C8H8ClNO (Cc): theory against experiment

### Volume
| source | value | notes |
|---|---|---|
| r2SCAN+rVV10 | 10 Å³/atom | calculated |
| experiment | 10.90 Å³/atom | 297 K, diffraction |